Calculated properties

crystal  symmetry  system  functional  remark  result  experiment
YGa2AlN4 (yttrium gallium aluminum nitride)  Pm  -  DFT (PBE)  without LO-TO splitting  highest optical phonon frequency at Γ 695 cm⁻¹  -
TaMo3N4 (tantalum molybdenum nitride)  P-3m1  -  MACE-MPA-0 (machine-learned potential)  -  c44 167.6 GPa; Poisson's ratio (Hill) 0.305; isotropic aggregate VP 7.930 km s⁻¹; transverse acoustic velocity vT in polycrystalline form 4.197 km s⁻¹; Debye temperature from elastic wave velocities 643.9 K  -
B2 nitinol  -  under 9 GPa pressure  EAM (force field)  without LO-TO splitting  highest optical phonon frequency at Γ 295 cm⁻¹  -
cadmium fluoride (CdF2)  P4_2/mnm  biaxially strained by -1.2% in the (001) plane  DFT (PBE)  -  strain energy 1.328 meV atom⁻¹; mean in-plane stress σ∥ (positive = tensile) -1.091 GPa  -
InTlSe2  I4/mcm  +1.5% biaxial strain in the (001) plane  DFT (LDA)  -  density of states N(E) averaged over approximately EF ± 0.2 eV 0.252 states/eV per atom; strain energy 1.075 meV atom⁻¹; mean in-plane stress σ∥ (positive = tensile) 0.541 GPa  -
A15 Cr3Ir  -  ε_[110] = +1.6%, uniaxial  DFT (PBEsol)  -  V/N 12.2 Å^3/atom  unstrained Cr3Ir (Pm-3n): volume 12.85 Å³/atom (diffraction)
MoCo intermetallic  P-6m2  -  PW91  -  density of states N(E) averaged over approximately EF ± 0.2 eV 1.091 states/eV per atom; mean magnitude of the group velocity on the Fermi surface 3.631 10⁵ m/s; spin polarization near the Fermi level -12.93 %; max. atomic spin moment ms 0.463 μB  -
MnFeNi2 intermetallic  Pmm2  -  MACE-MPA-0 (machine-learned potential)  -  lowest zone-center optical phonon frequency (negative if imaginary) 104.9 cm⁻¹  -
SrSnS3 (strontium tin sulfide)  Pnma  ε_[100] = +3%, uniaxial  DFT (PBE)  -  conduction-band effective mass 0.53 m_e  -
Na2NiCl4 (sodium nickel chloride)  I4_1/amd  FM  hybrid DFT (HSE06)  -  calculated band gap Eg 0.00 eV  -
InGa2AlAs4  P-4m2  -3.6% uniaxial strain along [100]  HSE06@PBE  -  calculated band gap Eg 1.02 eV  -
zinc-blende CdS  F-43m  +1% uniaxial strain along [001]  DFT (PBEsol)  doubtful  orientationally averaged electronic relative permittivity εr,∞ 6.485; long-wavelength refractive index n∞ averaged over polarisation directions 2.547  unstrained CdS (hawleyite, F-43m): refractive index 2.5 (at 589 nm); unstrained CdS (zincblende, F-43m): electronic permittivity 5.27
ordered W0.5Mo0.5O3  Amm2  -  DFT (r2SCAN)  -  calculated band gap Eg 1.43 eV  -
YSc2N3  C2/m  -0.75% uniaxial strain along [010]  DFT (PBE)  -  density of states N(E) averaged over approximately EF ± 0.4 eV 0.039 states/eV per atom  -
A15 trivanadium silicide  -  biaxially strained by +1% in the (111) plane  DFT (r2SCAN)  -  calculated band gap Eg 0.00 eV  unstrained V3Si (Pm-3n): band gap 0 eV (a metal, no gap)
ordered Ga0.75Al0.25P0.25As0.75  Cm  biaxially strained by +0.8% in the (010) plane  GLLB-SC  -  conduction-band effective mass 0.09 m_e  -
TlBi2 intermetallic  P6/mmm  -  vdW-DF-cx  -  V/N 32.0 Å^3/atom  -
ordered Zr0.25Ti0.75GeSi  C2  ε_[001] = +1%, uniaxial  DFT (r2SCAN)  -  density of states N(E) averaged over approximately EF ± 0.4 eV 0.348 states/eV per atom; strain energy 1.466 meV atom⁻¹; stress along the uniaxial loading direction (positive for tension) 3.094 GPa  -
FeCoB2 (iron cobalt boride)  Pmn2_1  biaxially strained by +3% in the (001) plane  DFT (PBEsol)  -  calculated band gap Eg 0.00 eV  -
HfVO4 (hafnium vanadium oxide)  I-4m2  -  DFT (PBE)  -  magnetic moment per atom 0.17 μB/atom  -
fcc nickel  -  -  PET-OMat-S (machine-learned potential)  -  Hill shear modulus 93.11 GPa; Hill-averaged Young's modulus 242.8 GPa; c11 283.6 GPa; c12 168.2 GPa; c44 128.3 GPa  shear modulus 78 GPa (approximate value), Young's modulus 214 GPa (cold drawn), C11 250 GPa (298 K), C12 153 GPa (298 K), C44 123.5 GPa (fcc, single crystal, 300 K, adiabatic)
CaAl2SnO6 (calcium aluminum tin oxide)  R32  under 5 GPa pressure  DFT (PBEsol)  -  conduction-band effective mass 0.31 m_e  -
LiNbO3  C2/m  -  DFT (PBE)  -  calculated band gap Eg 3.64 eV  LiNbO3 (R3c): optical gap 3.78 eV
CoPdGeSi  Pm  -  PET-OMat-S (machine-learned potential)  -  Hill shear modulus 61.27 GPa; Hill-averaged Young's modulus 162.1 GPa; Poisson's ratio (Hill) 0.323; isotropic aggregate VP 5.479 km s⁻¹; transverse acoustic velocity vT in polycrystalline form 2.804 km s⁻¹; Debye temperature from elastic wave velocities 386.4 K  -